Computed values

PtRh in P4/mmm
functional: r2SCAN
volumetric mass density: 17.07 g/cm³
avg. NN distance r_NN: 2.736 Å
a-axis length: 2.739 Å
unit cell dimension c: 3.865 Å
average distance from the Rh site to its 12 nearest neighbors: 2.737 Å

Sn₂Ni₃Ag₂ in R3̄m
functional: r2SCAN
volumetric mass density: 9.495 g/cm³
avg. NN distance r_NN: 2.606 Å
a-axis length: 4.310 Å
unit cell dimension c: 20.52 Å
average distance from the Ag site to its 11 nearest neighbors: 2.849 Å

Cd₃Hg₂S₄Se in R3m
functional: r2SCAN
volumetric mass density: 5.966 g/cm³
avg. NN distance r_NN: 2.564 Å
a-axis length: 4.208 Å
unit cell dimension c: 51.48 Å
average distance from the Cd site to its 4 nearest neighbors: 2.565 Å

L11 AgPt in R3̄m
functional: r2SCAN
volumetric mass density: 15.70 g/cm³
avg. NN distance r_NN: 2.794 Å
a-axis length: 2.794 Å
unit cell dimension c: 14.22 Å
average distance from the Ag site to its 12 nearest neighbors: 2.830 Å

InGaAl2N3P in Pm
functional: PBEsol
volumetric mass density: 4.678 g/cm³
avg. NN distance r_NN: 2.024 Å
a-axis length: 5.570 Å
lattice parameter b: 3.326 Å
unit cell dimension c: 5.973 Å
lattice angle β of the conventional cell: 92.19 °

La2Ti2GeO9 in C2/m
functional: HSE06
volumetric mass density: 5.478 g/cm³
avg. NN distance r_NN: 1.893 Å
a-axis length: 17.07 Å
lattice parameter b: 5.807 Å
unit cell dimension c: 7.735 Å
lattice angle β of the conventional cell: 111.0 °

NaICl₆ in R3̄
functional: PBEsol
remark: doubtful
volumetric mass density: 2.741 g/cm³
a-axis length: 6.495 Å
unit cell dimension c: 18.04 Å

AuTaZr₂N in P4/mmm
functional: PBEsol
volumetric mass density: 11.63 g/cm³
avg. NN distance r_NN: 2.322 Å
a-axis length: 4.467 Å
unit cell dimension c: 4.109 Å
average distance from the Ta site to its 2 nearest neighbors: 2.055 Å

P₂S₂Se in Immm
functional: PBEsol
volumetric mass density: 3.786 g/cm³
avg. NN distance r_NN: 2.403 Å
a-axis length: 3.455 Å
lattice parameter b: 4.866 Å
unit cell dimension c: 10.70 Å
average distance from the P site to its 6 nearest neighbors: 2.450 Å

Ba3SrAg4S6 in Cm
functional: HSE06
volumetric mass density: 5.279 g/cm³
avg. NN distance r_NN: 2.758 Å
a-axis length: 15.76 Å
lattice parameter b: 4.239 Å
unit cell dimension c: 12.52 Å
lattice angle β of the conventional cell: 122.4 °

Bi4O4TeS in Cmmm
functional: HSE06
volumetric mass density: 9.309 g/cm³
avg. NN distance r_NN: 2.515 Å
a-axis length: 5.518 Å
lattice parameter b: 12.41 Å
unit cell dimension c: 5.519 Å
average distance d_avg from Te to the 22 nearest atoms: 3.648 Å

Pd₃Li₂O₄ in Immm
functional: HSE06
volumetric mass density: 6.585 g/cm³
avg. NN distance r_NN: 2.039 Å
a-axis length: 2.941 Å
lattice parameter b: 5.366 Å
unit cell dimension c: 12.69 Å
average distance d_avg from Li to the 4 nearest atoms: 2.109 Å

BiAgCs₂Br₆ in Fm3̄m, +1% (001) biaxial strain
functional: HSE06
volumetric mass density: 4.696 g/cm³
avg. NN distance r_NN: 3.078 Å
shortest Ag–X distance (X in the first shell): 2.804 Å
largest Ag–ligand distance in the first coordination shell: 2.902 Å
out-of-plane strain normal to (001): -0.883 %

ordered Hf₀.₅Ti₀.₅N in Pmma
functional: r2SCAN
volumetric mass density: 9.911 g/cm³
avg. NN distance r_NN: 2.197 Å
a-axis length: 5.297 Å
lattice parameter b: 3.049 Å
unit cell dimension c: 5.277 Å
average distance from the Ti site to its 6 nearest neighbors: 2.202 Å

Pb2SbBr in R-3m
functional: r2SCAN
volumetric mass density: 7.552 g/cm³
avg. NN distance r_NN: 3.184 Å
a-axis length: 4.582 Å
unit cell dimension c: 22.35 Å
average distance from the Pb site to its 6 nearest neighbors: 3.239 Å

ordered In₀.₅Ga₀.₅P in Pmn2₁
functional: r2SCAN
volumetric mass density: 4.472 g/cm³
avg. NN distance r_NN: 2.406 Å
a-axis length: 3.994 Å
lattice parameter b: 6.976 Å
unit cell dimension c: 6.570 Å
average distance from the P site to its 4 nearest neighbors: 2.462 Å

Cu₂BeGeSe₂S₂ in C2
functional: r2SCAN
volumetric mass density: 4.795 g/cm³
avg. NN distance r_NN: 2.221 Å
a-axis length: 12.12 Å
lattice parameter b: 5.215 Å
unit cell dimension c: 5.227 Å
lattice angle β of the conventional cell: 115.4 °

fcc Cu, [001] axis strained uniaxially by +1%
functional: r2SCAN
volumetric mass density: 9.218 g/cm³
avg. NN distance r_NN: 2.518 Å
shortest Cu–X distance (X in the first shell): 2.518 Å
largest Cu–ligand distance in the first coordination shell: 2.536 Å
average transverse strain: -0.426 %
expt.: unstrained Cu (Fm-3m): density 8.93 g/cm³ (wire)

AlTi₃N₄ in Pm3̄m
functional: r2SCAN
volumetric mass density: 5.056 g/cm³
avg. NN distance r_NN: 2.103 Å
a-axis length: 4.207 Å
average distance d_avg from Al to the 6 nearest atoms: 2.103 Å
average distance d_avg from Ti to the 6 nearest atoms: 2.103 Å

BeS in P4₂/mnm
functional: r2SCAN
volumetric mass density: 2.259 g/cm³
avg. NN distance r_NN: 2.087 Å
a-axis length: 5.907 Å
unit cell dimension c: 3.460 Å
average distance from the S site to its 4 nearest neighbors: 2.110 Å
expt.: BeS (ZnS type, F-43m): density 2.36 g/cm³

WCs₂Br₆ in Fm3̄m
functional: r2SCAN
remark: doubtful: a missing or small moment may come from starting with too little spin, or none
volumetric mass density: 4.943 g/cm³
avg. NN distance r_NN: 2.820 Å
a-axis length: 10.77 Å
average distance from the W site to its 6 nearest neighbors: 2.537 Å
expt.: a = 10.733 Å (diffraction)

Mg₃LiSc₈ in Cm
functional: r2SCAN
volumetric mass density: 2.572 g/cm³
avg. NN distance r_NN: 3.119 Å
a-axis length: 6.820 Å
lattice parameter b: 10.28 Å
unit cell dimension c: 8.270 Å
lattice angle β of the conventional cell: 101.9 °

SbTeS in C2/m
functional: PBEsol
volumetric mass density: 5.139 g/cm³
avg. NN distance r_NN: 2.566 Å
a-axis length: 16.12 Å
lattice parameter b: 4.113 Å
unit cell dimension c: 5.871 Å
lattice angle β of the conventional cell: 110.9 °

BiRh₂Fe₂Ba₂As₃ in C2
functional: r2SCAN
volumetric mass density: 7.753 g/cm³
avg. NN distance r_NN: 2.605 Å
a-axis length: 5.779 Å
lattice parameter b: 13.14 Å
unit cell dimension c: 5.785 Å
lattice angle β of the conventional cell: 90.58 °

stannite ZnCu₂GeSe₄
functional: r2SCAN
volumetric mass density: 5.539 g/cm³
avg. NN distance r_NN: 2.406 Å
a-axis length: 5.579 Å
unit cell dimension c: 11.19 Å
average distance from the Zn site to its 4 nearest neighbors: 2.477 Å
expt.: density 5.5 g/cm³ (tetragonal stannite, observed), a = 5.61 Å (reported as stannite, Cu/Zn disorder likely, X-ray diffraction)

TiHf₂Mg in P4/mmm
functional: r2SCAN
volumetric mass density: 8.476 g/cm³
avg. NN distance r_NN: 2.983 Å
a-axis length: 3.011 Å
unit cell dimension c: 9.271 Å
average distance from the Hf site to its 12 nearest neighbors: 3.105 Å

AuTi₄C₂S in P6̄m2
functional: r2SCAN
volumetric mass density: 7.000 g/cm³
avg. NN distance r_NN: 2.269 Å
a-axis length: 3.135 Å
unit cell dimension c: 12.39 Å
average distance from the Ti site to its 3 nearest neighbors: 2.139 Å

ordered Cd₀.₂₅Zn₀.₇₅S in Amm2
functional: r2SCAN
volumetric mass density: 4.328 g/cm³
avg. NN distance r_NN: 2.358 Å
a-axis length: 3.884 Å
lattice parameter b: 7.803 Å
unit cell dimension c: 11.06 Å
average distance from the Cd site to its 4 nearest neighbors: 2.492 Å

GaAgZr in C2/m
functional: r2SCAN
volumetric mass density: 8.077 g/cm³
avg. NN distance r_NN: 2.610 Å
a-axis length: 9.998 Å
lattice parameter b: 4.047 Å
unit cell dimension c: 6.807 Å
lattice angle β of the conventional cell: 126.6 °

Mn2C in Pnnm
functional: r2SCAN
volumetric mass density: 6.386 g/cm³
avg. NN distance r_NN: 1.970 Å
a-axis length: 4.606 Å
lattice parameter b: 4.713 Å
unit cell dimension c: 2.920 Å
average distance from the Mn site to its 3 nearest neighbors: 1.972 Å

Heusler Ni₂MnSb in Fm3̄m
functional: r2SCAN
volumetric mass density: 8.917 g/cm³
avg. NN distance r_NN: 2.610 Å
a-axis length: 6.028 Å
average distance from the Mn site to its 8 nearest neighbors: 2.610 Å
expt.: a = 6 Å (diffraction)

BiLi₆Sb in P4/mmm, 1/1 SL
functional: PBEsol
volumetric mass density: 4.365 g/cm³
avg. NN distance r_NN: 2.836 Å
a-axis length: 4.647 Å
unit cell dimension c: 6.560 Å
average distance d_avg from Sb to the 8 nearest atoms: 2.827 Å
average distance d_avg from Bi to the 8 nearest atoms: 2.861 Å